Computed values

We ran PBEsol on Cu2InAlTe4 in I-4, no. 82 and found that its direction-averaged hole mass m_h (harmonic mean) is 0.146 m_0, its Hill-averaged shear modulus G_H is 22.99 GPa, its Young's modulus E in the Hill approximation is 60.43 GPa, its single-crystal elastic constant C11 is 74.21 GPa, its single-crystal elastic constant C12 is 44.63 GPa and its single-crystal elastic constant C13 is 44.45 GPa. We ran HSE06 on Cd3Hg3S4Se2 in P3m1, no. 156 and found that its volume per atom is 26.9 Å³ per atom. We ran rVV10 on VF2Cl2 in P2/c, no. 13 (pressurized to 6 GPa) (remark: without LO-TO splitting) and found that its maximum zone-center phonon frequency (no LO-TO splitting) is 598 cm⁻¹. We ran GAM on CsOsF6 in R-3, no. 148 (-3% [1-100] uniaxial strain) and found that its largest single-site spin moment (m_max) is 2.206 Bohr magnetons, its energy difference ΔE with respect to the unstrained lattice is 0.893 meV atom⁻¹ and its uniaxial stress (tension positive) is -0.555 GPa. When CdHgZn2S4 in Cm, no. 8 is calculated with PBEsol (remark: doubtful), the mean clamped-ion dielectric constant is 7.028 and the n_∞ (orientational average) is 2.651. We ran PBEsol on Mg3ZnO4 in Imm2, no. 44 and found that its lattice constant a is 3.484 Å, its cell length b is 8.492 Å, its c-axis length is 6.016 Å, its calculated density is 3.775 g cm⁻³ and its nearest-neighbor distance averaged over all atoms is 2.005 Å. When W5MoN6 in P-6m2 is calculated with PBEsol, the computed E_g is 0.00 eV. We ran PBEsol on V2CrFe in C2, no. 5 and found that its mean density of states in a window of roughly ±0.4 eV centred on E_F is 0.994 states/eV per atom and its highest Γ-point phonon frequency of the simulation cell is 336.9 cm⁻¹. We ran rigid-ion Morse (force field) on Ca2SnO4 in Cmce, no. 64 and found that its volume per atom is 13.6 Å³ per atom. In experiments on Ca2SnO4 (Pbam), the volume is 13.02 Å³/atom (diffraction). We ran vdW-DF-cx on Mg2Cd5Te7 in R3m, no. 160 (remark: doubtful: it includes the strain energy of another functional's geometry) and found that its formation energy from the elements is -0.46 eV per atom. We ran PBEsol on CdHOF in Pmn2_1, no. 31 and found that its formation energy from the elements is -1.54 eV per atom. We ran r²SCAN on ZnPbSn2Te4 in P2/m, no. 10 and found that its mean distance between the zinc site and the 6 closest atoms is 3.011 Å. We ran PBEsol on Rb2PbI4 in C2/m and found that its min. optical phonon freq. at Γ (imag. as negative) is 31.44 cm⁻¹, its mean clamped-ion dielectric constant is 4.425 and its n_∞ (orientational average) is 2.103. When W2MoSiC4 in P3m1, no. 156 is calculated with PBEsol (remark: without LO-TO splitting), the maximum zone-center phonon frequency (no LO-TO splitting) is 778 cm⁻¹. We ran r²SCAN on HfRu2B2 in I4/mmm, no. 139 (pressurized to 12 GPa) and found that its volume per atom is 11.5 Å³ per atom. We ran PET-OMat-S (machine-learned potential) on MoPt3Zn2 in P4/mmm, no. 123 and found that its Hill-averaged shear modulus G_H is 75.86 GPa, its Young's modulus E in the Hill approximation is 201.1 GPa, its single-crystal elastic constant C11 is 335.6 GPa, its single-crystal elastic constant C12 is 99.96 GPa, its single-crystal elastic constant C13 is 154.6 GPa and its single-crystal elastic constant C33 is 245.5 GPa. When NaCd2GaO4 in I-42m, no. 121 is calculated with WC (remark: doubtful: it relaxed to a cell whose proportions differ from the given one's by over 8%), the compression modulus is 69 GPa. When Fe5NiGa2 in I4/mmm, no. 139 (-2% (100) biaxial strain) is calculated with CHGNet 0.3.0 (machine-learned potential), the energy difference ΔE with respect to the unstrained lattice is 5.960 meV atom⁻¹ and the average in-plane stress (tensile positive) is -3.965 GPa. We ran SevenNet-l3i5 (machine-learned potential) on Mg2Hg4Se5S in Cm (+0.75% biaxial strain in the (100) plane) and found that its energy difference ΔE with respect to the unstrained lattice is 0.600 meV atom⁻¹ and its average in-plane stress (tensile positive) is 0.441 GPa. When LaY2C3O9F3 in Amm2, no. 38 is calculated with r²SCAN, the highest Γ-point phonon frequency of the simulation cell is 1489 cm⁻¹. When Mg5VO6 in C2/m, no. 12 is calculated with r²SCAN, the volume per atom is 9.4 Å³ per atom. When NiPt in Pm-3m, no. 221 is calculated with LDA (remark: without LO-TO splitting), the maximum zone-center phonon frequency (no LO-TO splitting) is 224 cm⁻¹. We ran r²SCAN on Ru2As3Bi in Pm, no. 6 and found that its highest Γ-point phonon frequency of the simulation cell is 303.4 cm⁻¹. We ran r²SCAN on HfTe in I4_1md, no. 109 (+2.25% [110]/[001] shear strain) (remark: without LO-TO splitting) and found that its maximum zone-center phonon frequency (no LO-TO splitting) is 183 cm⁻¹. When MgHgS2 in R3m, no. 160 (pressurized to 3 GPa) is calculated with r²SCAN, the volume strain ε_V is -4.485 %. When B19 TiPt in Pmma (-2% biaxial strain in the (001) plane) is calculated with PBEsol (remark: without LO-TO splitting), the maximum zone-center phonon frequency (no LO-TO splitting) is 281 cm⁻¹. When WTa3 in Cmmm, no. 65 is calculated with GAM, the volume per atom is 17.6 Å³ per atom. When Mg2HgZnTeS3 in Cm, no. 8 is calculated with r²SCAN+rVV10 (remark: doubtful: it includes the strain energy of another functional's geometry), the mixing enthalpy with respect to I-42m Mg2HgZnS4 and I-42m Mg2HgZnTe4 is 26.62 meV atom⁻¹. When HfCo2Ga in Fm-3m, no. 225 (-3% [111] uniaxial strain) is calculated with r²SCAN+SOC, the computed E_g is 0.00 eV. When NiAs-type NbS is calculated with r²SCAN+SOC, the volume per atom is 15.6 Å³ per atom. Measurements on it find a volume of 15.42 Å³/atom (diffraction). We ran mBEEF on Rh2Zr3Cd in Fmmm, no. 69 and found that its mean density of states in a window of roughly ±0.2 eV centred on E_F is 0.834 states/eV per atom. We ran PBEsol on LaFe2Al in R-3m, no. 166 and found that its net magnetization is 0.76 μB per atom.